Simulation summary

VAu$_{4}$ in I4/m was studied in GGA-PBE, where its lattice parameter a equals 6.517 Å, its c equals 4.044 Å, its theoretical density equals 16.22 g/cm³, its mean distance to the closest neighbouring atom equals 2.845 Å, its min. V–1NN distance equals 2.868 Å and its longest V–neighbour distance in the first coordination sphere equals 2.910 Å. In the lab, VAu4 (I4/m) shows a = 6.4, c = 3.98 Å (Ni4Mo type).

GaAlB$_{2}$N$_{4}$ in P$\bar{6}$m2 (P = 2 GPa) was studied in PBE+D3(BJ), where its lattice parameter a equals 2.903 Å, its c equals 11.76 Å, its theoretical density equals 3.374 g/cm³, its mean distance to the closest neighbouring atom equals 1.676 Å, its min. Al–1NN distance equals 1.676 Å and its longest Al–neighbour distance in the first coordination sphere equals 1.676 Å.

AlB$_{2}$N$_{3}$ in P$\bar{6}$m2 was studied in PBE+D3(BJ), where its lattice parameter a equals 2.701 Å, its c equals 20.30 Å, its theoretical density equals 2.346 g/cm³ and its mean distance to the closest neighbouring atom equals 1.592 Å.

Within r²SCAN, RuPt in R$\bar{3}$m ((0001)-plane biaxial strain: +1%) is found to have a lattice parameter a of 2.763 Å, a c of 13.27 Å, a theoretical density of 16.82 g/cm³, a mean distance to the closest neighbouring atom of 2.727 Å, a min. Pt–1NN distance of 2.727 Å and a longest Pt–neighbour distance in the first coordination sphere of 2.763 Å.

Within GGA-PBEsol, SnSi$_{3}$C$_{4}$ in P3m1 ((0001)-plane biaxial strain: +1.5%) is found to have a lattice parameter a of 3.243 Å, a c of 10.51 Å, a theoretical density of 4.356 g/cm³, a mean distance to the closest neighbouring atom of 1.915 Å, a min. Si–1NN distance of 1.856 Å and a longest Si–neighbour distance in the first coordination sphere of 1.967 Å.

Within GGA-PBE, Sr2RuNbO6 in P4/mmm is found to have a lattice parameter a of 4.033 Å, a c of 7.974 Å, a theoretical density of 5.957 g/cm³, a mean distance to the closest neighbouring atom of 2.137 Å, a min. Sr–1NN distance of 2.711 Å and a longest Sr–neighbour distance in the first coordination sphere of 2.966 Å.

Within GGA-PBE, MgAgP in Pnma ((001)-plane biaxial strain: +3%) is found to have a lattice parameter a of 7.052 Å, a lattice parameter b of 4.114 Å, a c of 7.554 Å, a theoretical density of 4.944 g/cm³, a mean distance to the closest neighbouring atom of 2.566 Å and a min. P–1NN distance of 2.542 Å.

Within GGA-PBEsol, ScYO3 in P3m1 (at 10 GPa) is found to have a lattice parameter a of 3.472 Å, a c of 5.469 Å, a theoretical density of 5.290 g/cm³ and a mean distance to the closest neighbouring atom of 2.124 Å. Measurements on ScYO3 (perovskite, Pnma) at ambient pressure find a density of 4.931 g/cm³ (from unit-cell volume).

WReS$_{4}$ in P$\bar{6}$m2 (P = 3 GPa) was studied in rev-vdW-DF2, where its lattice parameter a equals 3.132 Å, its c equals 11.89 Å, its theoretical density equals 8.193 g/cm³, its mean distance to the closest neighbouring atom equals 2.405 Å, its min. W–1NN distance equals 2.407 Å and its longest W–neighbour distance in the first coordination sphere equals 2.407 Å.

Within PBE+D3(BJ), AgSbPCl in Amm2 (P = 1.5 GPa) is found to have a lattice parameter a of 3.952 Å, a lattice parameter b of 3.774 Å, a c of 22.27 Å, a theoretical density of 5.920 g/cm³, a mean distance to the closest neighbouring atom of 2.602 Å and a min. Sb–1NN distance of 2.627 Å.

β-TaNO in P2$_{1}$/c ((010)-plane biaxial strain: -0.8%) was studied in LDA, where its lattice parameter a equals 4.890 Å, its lattice parameter b equals 5.032 Å, its c equals 5.109 Å, its theoretical density equals 11.31 g/cm³, its mean distance to the closest neighbouring atom equals 2.014 Å and its min. N–1NN distance equals 2.036 Å. As measured, TaNO (baddeleyite (monoclinic), P21/c) has a = 4.967, b = 5.035, c = 5.183 Å (300 K, powder XRD, on the paper's own axes).

Within GGA-PBE, GaAlAs$_{2}$ in P3m1 (P = 2 GPa) is found to have a lattice parameter a of 4.009 Å, a c of 13.19 Å, a theoretical density of 4.459 g/cm³, a mean distance to the closest neighbouring atom of 2.459 Å, a min. Al–1NN distance of 2.455 Å and a longest Al–neighbour distance in the first coordination sphere of 2.467 Å.

Within GGA-PBEsol, Zr2NbN3 in P-3m1 (-1% biaxial strain in the (0001) plane) is found to have a lattice parameter a of 3.151 Å, a c of 7.827 Å, a theoretical density of 7.829 g/cm³, a mean distance to the closest neighbouring atom of 2.230 Å, a min. Nb–1NN distance of 2.207 Å and a longest Nb–neighbour distance in the first coordination sphere of 2.207 Å.

AlGa$_{3}$N$_{4}$ in P3m1 was studied in GGA-PBEsol, where its lattice parameter a equals 3.165 Å, its c equals 10.28 Å, its theoretical density equals 5.440 g/cm³, its mean distance to the closest neighbouring atom equals 1.925 Å, its min. Ga–1NN distance equals 1.937 Å and its longest Ga–neighbour distance in the first coordination sphere equals 1.959 Å.

Within LDA, PtCu$_{3}$As$_{2}$ in P$\bar{4}$m2 is found to have a lattice parameter a of 3.815 Å, a c of 5.843 Å, a theoretical density of 10.46 g/cm³, a mean distance to the closest neighbouring atom of 2.434 Å, a min. Cu–1NN distance of 2.362 Å and a longest Cu–neighbour distance in the first coordination sphere of 2.697 Å.

akimotoite (MgSiO$_{3}$) was studied in r²SCAN, where its lattice parameter a equals 4.730 Å, its c equals 13.54 Å, its theoretical density equals 3.813 g/cm³, its mean distance to the closest neighbouring atom equals 1.810 Å, its min. Mg–1NN distance equals 1.991 Å and its longest Mg–neighbour distance in the first coordination sphere equals 2.162 Å. Experimentally, MgSiO3 (R-3) has a = 4.744, c = 13.566 Å (akimotoite, 298 K) and a density of 3.795 g/cm³ (ilmenite structure, 298 K).